DFT results

hexagonal LaBr3
functional: DFT (PBEsol)
computed band gap: 3.22 eV
experimental value: optical gap = 5.4 eV (10 K, synchrotron luminescence excitation spectra)

frankdicksonite (BaF2)
functional: DFT (PBEsol)
computed band gap: 6.67 eV
experimental value: band gap = 10.6 eV (probably a direct gap, at 298 K, by two-photon absorption)

molybdenum telluride (MoTe2), nanosheet, 2L, θ = 180°, Te atop Te
functional: DFT-LDA
computed band gap: 1.07 eV

GaSe, sheet, two layers, turned 180°, Se over a hollow
functional: HSE06 hybrid DFT
computed band gap: 2.30 eV

vacancy-ordered double perovskite Cs2SnCl6 (Fm-3m)
functional: HSE03
computed band gap: 3.70 eV
experimental value: optical gap = 4.53 eV (powder, diffuse reflectance)

anatase HfO2
functional: HSEsol
computed band gap: 5.95 eV
experimental value: HfO2 (amorphous): band gap = 5.7 eV (electron energy loss spectroscopy)

hafnium tungsten carbide (HfWC) (P3m1)
functional: DFT (PBE)
computed band gap: 0.00 eV

ordered Ta0.5Nb0.5N (P321)
functional: DFT (PBE)
computed band gap: 0.00 eV

hcp Nb
functional: r2SCAN meta-GGA
computed band gap: 0.00 eV
experimental value: Nb (Im-3m): band gap = 0 eV (a metal, no gap)

BN, nanosheet, parallel-stacked bilayer, N on top of N
functional: non-SCC DFTB+LJ (tight binding)
computed band gap: 3.77 eV

indium iodide (InI) (Cmcm)
functional: DFT (PBEsol)
computed band gap: 0.87 eV

lithium barium sodium silicide (Li4BaNaSi2) (Pmm2), 1:1 superlattice
functional: r2SCAN meta-GGA
computed band gap: 0.00 eV

PtSSe, nanosheet, two monolayers stacked with a 180° twist, selenium above platinum
functional: DFT-LDA
computed band gap: 0.63 eV

rubidium sodium gold oxide (Rb2NaAuO) (P4/mmm)
functional: HSE06@PBE
computed band gap: 1.95 eV

ordered InSb0.5As0.5 (P3m1), 2:2 superlattice
functional: DFT (PBEsol)
computed band gap: 0.00 eV
experimental value: InSb0.5As0.5 (alloy, zinc blende, F-43m): band gap = 0.11 eV (film, 5 K, magneto-infrared transmission)

ordered ZnAl0.5In0.5PS (R3m), 2:2 superlattice
functional: DFT (PBEsol)
computed band gap: 0.83 eV